Simulation summary

Bi substituting for Se (Bi$_{Se}$) in 2H-WSe$_2$ in P6$_3$/mmc, hexagonal (1 in 16) was studied in DFT (r2SCAN) (remark: doubtful: the moment doesn't fit the electron count, so bands are partly filled on this k-mesh), where its calculated largest spacing between adjacent energy levels near the Fermi level equals 0.696 eV and its calculated energy gap between occupied and unoccupied states equals 0.000 eV. Measurements on undoped WSe2 (2H, P63/mmc) find a band gap of 1.2 eV (bulk, indirect). Within HSE06@PBE, a sheet of Ta2Mo2O11 in R-3m (2 layers) is found to have a calculated bandgap energy of 4.41 eV. Within DFT (PBEsol), a neutral Hf-on-Ti antisite (Hf$_{Ti}$) in ordered Hf$_{0.5}$Ti$_{0.5}$O$_2$ in P-42$_1$m, tetragonal (24-atom cell) is found to have a calculated largest spacing between adjacent energy levels near the Fermi level of 2.523 eV and a calculated energy gap between occupied and unoccupied states of 2.523 eV. Experiment gives Hf0.5Ti0.5O2 (orthorhombic, Pbcn) an optical gap of 3.42 eV (film, as deposited, indirect allowed transition, XPS Hf:Ti 0.48:0.52, optical absorption). The (100) surface of Al5P3As2 in Imm2 (3.9 Å film) was studied in DFT (PBEsol), where its ionisation energy equals 5.90 eV. Sn2Pb6Se5TeS2 in Pm was studied in PET-OMat-S (machine-learned potential), where its formation energy per atom equals -0.50 eV atom⁻¹. NaMgAs(101) in P4/nmm, tetragonal (11.2 Å film) was studied in DFT (PBEsol), where its electron affinity equals 4.32 eV. A sheet of HfS2 was studied in DFT (PBEsol), where its electron affinity equals 5.18 eV. Within HSE06@PBE, a (110) film of InAs (about 9 Å thick, with Sb for the outermost As) is found to have an electron affinity of 3.55 eV. Within DFT (PBEsol), a neutral vacant Ti site (Vac$_{Ti}$) in HfZrTi$_2$O$_8$ in C222, orthorhombic (36-atom cell, from the pure elements) is found to have a formation energy E$_f$ of 12.42 eV. Al$_2$In$_2$GaP$_5$ in Pm, monoclinic was studied in r²SCAN+D3(BJ)-ATM (remark: doubtful: it includes the strain energy of another functional's geometry), where its ΔE$_{mix}$ vs. R3m In$_4$GaP$_5$ and R3m Al$_4$GaP$_5$ equals 5.684 meV atom⁻¹. Within DFT (r2SCAN), ferroelectric LiTaO$_3$ is found to have a V/N of 10.5 Å3/atom. In experiments on it, the volume is 10.56 Å³/atom (diffraction). Within DFT-LDA, the (010) surface of Zn2SiO4 in Pbam (9.4 Å film) is found to have an ionisation energy of 5.78 eV. Ga$_2$AlBN$_2$P$_2$ in Pm, monoclinic was studied in DFT (PBEsol), where its formation energy per atom equals -0.41 eV atom⁻¹. W$_2$MoS$_9$ in Cmmm, orthorhombic was studied in PET-OMAD-S (machine-learned potential), where its V/N equals 27.0 Å3/atom. Ge substituting for Si (Ge$_{Si}$) (site 2 of 4) in SiO$_2$ in P1, triclinic (1 in 8) was studied in DFT (PBE), where its cell parameter a equals 5.003 Å, its lattice constant b equals 7.223 Å, its lattice constant c equals 7.232 Å, its average nearest-neighbor distance at the 4-coordinate dopant site equals 1.767 Å and its change in cell volume per atom equals 1.472 %. A 2D slab of Al$_4$PN$_3$ was studied in RPBE, where its ionisation energy equals 4.79 eV. Within DFT (r2SCAN), a neutral N interstitial (N$_{i}$) in TiW in P2$_1$/m, monoclinic (32-atom cell) is found to have an average DOS within approximately ±0.4 eV of the Fermi level of 1.020 states/eV per atom. Within DFT-LDA, HP3-SiS$_2$(110) (13.3 Å film) is found to have a calculated bandgap energy of 2.24 eV. A neutral W vacancy (site 1 of 2) in VW2N3 in Amm2 (30-atom cell) was studied in DFT (PBE), where its average DOS within approximately ±0.4 eV of the Fermi level equals 0.338 states/eV per atom. Within DFT (PBE), TaP(11-20) in P-6m2, hexagonal (9.9 Å film) (remark: doubtful: it includes the strain energy of another functional's geometry) is found to have a γ$_{surf}$ of 2.64 J m⁻². Within MACE-MPA-0 (machine-learned potential), ordered Mg$_{0.25}$Cd$_{0.75}$Cu$_2$ in P-4m2, tetragonal is found to have a V/N of 14.8 Å3/atom. rock salt HfC(110) in Fm-3m, cubic (4.9 Å film) was studied in WC, where its vacuum work function equals 3.67 eV. When HfC (Fm-3m) is measured, the work function is 3.47 eV (298 K). Within DFT (PBEsol), Cu$_2$ZrWO$_6$(11-20) in R-3, rhombohedral (7.8 Å film) is found to have an ionisation energy of 5.63 eV. Within DFT (PBE), Cd substituting for Ga (Cd$_{Ga}$) in GaAs in P3m1, trigonal (1 in 18) is found to have a cell parameter a of 4.078 Å, a lattice constant c of 6.718 Å, an average nearest-neighbor distance at the 4-coordinate dopant site of 2.607 Å and a change in cell volume per atom of 0.926 %.